monoclinic HgCd2MgTe4 (space group No. 8)
functional: MACE-MPA-0+D3(BJ) (machine-learned potential)
remark: without LO-TO splitting
top zone-centre optical mode: 238 cm^-1

2H-SiC (space group No. 186), +2.4% biaxial (10-10) strain at constant perpendicular cell length
functional: PET-MAD-S 1.6 (machine-learned potential)
remark: without LO-TO splitting
top zone-centre optical mode: 791 cm^-1
experiment: unstrained SiC (3C (zinc blende), F-43m): highest zone-centre phonon 797.5 cm⁻¹ (292 K, FTIR reflectance)

C15 ScAl2 (space group Fd-3m)
functional: PBE
remark: without LO-TO splitting
top zone-centre optical mode: 458 cm^-1

Ge2PBr, sheet, -2% biaxial strain in its plane
functional: PBEsol
remark: without LO-TO splitting
top zone-centre optical mode: 376 cm^-1

trigonal Cd2Mg2Se3Te (space group No. 156), +3.6% biaxial (0001) strain at constant perpendicular cell length
functional: PBE
remark: without LO-TO splitting
top zone-centre optical mode: 274 cm^-1

monoclinic SnSi6C (space group No. 8)
functional: PET-OMat-S (machine-learned potential)
remark: without LO-TO splitting
top zone-centre optical mode: 721 cm^-1

Zn5S2Se2Te (space group I-4m2), +3% uniaxial strain along [001]
functional: PBEsol
remark: without LO-TO splitting
top zone-centre optical mode: 303 cm^-1

ε-InSe
functional: LDA
remark: without LO-TO splitting
top zone-centre optical mode: 231 cm^-1
experiment: highest zone-centre phonon 226 cm⁻¹ (Raman scattering)